First-principles data

[rev-vdW-DF2] MoSe2 (molybdenum diselenide) [P21/m, no. 11]: calculated band gap = 0.00 eV [lab value: MoSe2 (P63/mmc): band gap = 1.2 eV (single crystal, optical absorption)]
[GW (G0W0@PBE)] CsAuO [Cmcm]: calculated band gap = 2.26 eV
[PBEsol] Cd2HgZnSe4 [P3m1, no. 156] (remark: doubtful: the gap is so narrow that the bands may be crossed or inverted): calculated band gap = 0.06 eV
[PBE] ZrO2 (zirconia) [P42/nmc, no. 137], (001) biaxial strain, ε = -2.4%: calculated band gap = 4.27 eV [lab value: unstrained ZrO2 (tetragonal, P42/nmc): band gap = 5.78 eV (direct)]
[LDA] ordered In0.5Ga0.5N [P-4m2, no. 115], (001) biaxial strain, ε = +0.5%: calculated band gap = 0.39 eV [lab value: In0.5Ga0.5N (alloy, wurtzite, P63mc): band gap = 1.75 eV (film, 295 K, optical absorption)]
[r2SCAN] MoAlB MAB phase, at 5 gigapascals: calculated band gap = 0.00 eV [lab value: MoAlB (Cmcm) at ambient pressure: band gap = 0 eV (metallic, no gap)]
[LDA] Sr2NbRuO6 [P4/mbm, no. 127]: calculated band gap = 0.00 eV
[r2SCAN] Ga3Al2P3As2 [Imm2, no. 44]: calculated band gap = 1.78 eV
[HSE06] ZrSSe [P3m1, no. 156]: calculated band gap = 1.09 eV [lab value: ZrSSe (P-3m1): band gap = 1.46 eV (single crystal, n-type, approximate)]
[LDA] WAsBr, freestanding sheet, biaxial strain ε∥ = +0.5%: calculated band gap = 0.00 eV
[r2SCAN] ordered Hf0.5Zr0.5O2 [P4/mmm, no. 123]: calculated band gap = 3.88 eV
[HSE06@PBE] ZnGeN2 (zinc germanium nitride) [R-3m, no. 166], (10-10) biaxial strain, ε = +1.5%: calculated band gap = 1.54 eV [lab value: unstrained ZnGeN2 (Pna21): band gap = 3.4 eV (direct)]
[PBE] Al2Ga2AsPSb2 [Pm]: calculated band gap = 0.00 eV
[B3LYP] OsSe2 (osmium diselenide) [Pnnm, no. 58]: calculated band gap = 1.39 eV
[PBE] BaCd2PAs [P4mm, no. 99]: calculated band gap = 0.34 eV
[GFN1-xTB (tight binding)] Li3Ti8O16 [P-4m2, no. 115]: calculated band gap = 0.00 eV
[PBE] LiBiTi2O6 [Pmm2], +1.2% uniaxial strain along [100]: calculated band gap = 2.67 eV
[HSE06@PBE] Sr4PdO6 [R-3c, no. 167], in the Ca4PdO6 lattice: calculated band gap = 3.37 eV
[LDA] WSn2Se6 [C2/m]: calculated band gap = 0.00 eV
[PBE] SnWO5 [I4mm, no. 107]: calculated band gap = 2.13 eV
[HSE06@PBE] GeC (germanium carbide) [P-6m2, no. 187]: calculated band gap = 2.11 eV
[GW (G0W0@PBEsol)] ScGaO3 [R32, no. 155]: calculated band gap = 5.36 eV
[PBE] Al3PAs2 [P3m1, no. 156], (0001) biaxial strain, ε = -2.4%: calculated band gap = 1.14 eV
[r2SCAN] BiScO3 (bismuth scandate) [P3m1, no. 156], in the LuScO3 lattice: calculated band gap = 1.95 eV